Computed values

[r2SCAN] Ru2SiB2 in I4/mmm, (102) surface: WF = 4.69 eV
[r2SCAN] GdCo5 in P6/mmm: atomic volume = 13.9 Å³ per atom; vs measured: volume = 14.16 Å³/atom (diffraction)
[HSE06] Ga2SbP in I-42d: calculated Eg^dir = 1.70 eV, calculated Eg (with SOC) = 1.51 eV
[r²SCAN+U] ordered Ba₀.₈Ca₀.₂TiO₃ in P4/mmm, no. 123, element: O: surface oxygen vacancy formation energy = 4.75 eV
[r2SCAN] CsK₂ScV₂O₈ in P3̄m1, no. 164: atomic volume = 16.1 Å³ per atom
[r²SCAN+rVV10] Ca5Sn2As6 in Pbam: calculated bandgap = 0.54 eV
[r2SCAN] K₄Nb₃O₁₀ (potassium niobium oxide) in I4/mmm, no. 139, (001)-oriented surface: γ_surf = 0.22 J/m2
[r2SCAN] tetragonal PdS: crystal density = 6.61 g cm⁻³, energy relative to competing phases = -128 meV per atom, cohesive energy Ec = 3.99 eV atom⁻¹; vs measured: density = 6.7 g/cm³ (tetragonal, 298 K), cohesive energy = 3.8 eV per atom
[r2SCAN] (100) orthorhombic inverse perovskite Ca₃GeO surface in Pnma, no. 62: γ_surf = 0.83 J/m2
[r²SCAN+rVV10] KCuPdSe₅ (potassium copper palladium selenide) in P2₁/m, no. 11: magnetization M = 0.00 Bohr magnetons per atom
[r2SCAN] Zr-Pd-In compound ZrPdIn₂ in Cmcm, no. 63: magnetization M = 0.00 Bohr magnetons per atom
[r2SCAN] Dy₂PtAl₄Si₂ (dysprosium platinum aluminum silicide) in I4/mmm, no. 139: incompressibility = 106 GPa